DFT results

- PrRe2Si2 (praseodymium rhenium silicide) (space group Imma, #74): r2SCAN volume 18.2 Å³ per atom
- SrCaGa4O8 (strontium calcium gallium oxide) (space group P2_1, #4): r2SCAN volume 13.9 Å³ per atom
- intermetallic La2Y2Rh3 (space group I2_13, #199): r2SCAN volume 24.3 Å³ per atom
- NaCaSiO4H (space group P2_1, #4): r2SCANh volume 11.5 Å³ per atom [measured: volume 11.62 Å³/atom (diffraction)]
- Nd2CoAl4Ge2 (neodymium cobalt aluminum germanide) (space group I4/mmm, #139): r2SCAN volume 19.3 Å³ per atom
- ordered ZnSe0.2S0.8 (space group I-4, #82): HSEsol volume 19.9 Å³ per atom
- Ga2Mo3O12 (gallium molybdenum oxide) (space group Pbcn, #60): r2SCAN+U+rVV10 volume 15.5 Å³ per atom
- PtSnS (platinum tin sulfide) (space group P2_13, #198): r2SCAN volume 19.5 Å³ per atom
- AgCuHgSnTe4 (space group I-4): r2SCAN+rVV10 volume 31.4 Å³ per atom
- MnNiO2F2 (space group P2/c, #13): r2SCAN+U volume 10.1 Å³ per atom
- AlCdSbTe (space group R3m, #160): r2SCAN volume 32.0 Å³ per atom
- Sr3Cr2S6 (strontium chromium sulfide) (space group R-3c, #167): r2SCAN volume 21.5 Å³ per atom
- SrCu4Si3 (strontium copper silicide) (space group P4/mmm, #123): r2SCAN volume 15.9 Å³ per atom
- CaTeO3 (space group P2_1, #4): r2SCAN volume 17.2 Å³ per atom [measured: volume 17.48 Å³/atom (diffraction)]
- BaSrAuSi3 (barium strontium gold silicide) (space group Fmmm, #69): r2SCAN volume 25.0 Å³ per atom
- BiCo2O6 (bismuth cobalt oxide) (space group P4_2/mnm, #136): HSE06 volume 10.5 Å³ per atom
- Pd6Cd2B (space group Fm-3m): r2SCAN volume 15.0 Å³ per atom
- ordered Ta0.5Nb0.5C (space group R-3m, #166): r2SCAN volume 11.2 Å³ per atom
- CuV2O6 (copper vanadium oxide) (space group P-1, #2): r2SCAN volume 12.3 Å³ per atom
- Ge8Se7S (space group P-1): r2SCAN+D4 volume 23.6 Å³ per atom
- NaAg2Zn3 (space group P6/mmm): r2SCAN volume 17.9 Å³ per atom
- BeLi2SiS4 (space group I-4, #82): r2SCAN volume 17.8 Å³ per atom
- IrCs2OCl5 (space group Cmcm, #63): r2SCAN volume 28.8 Å³ per atom
- Co4MnS8 (cobalt manganese sulfide) (space group F-43m, #216): r2SCAN volume 16.5 Å³ per atom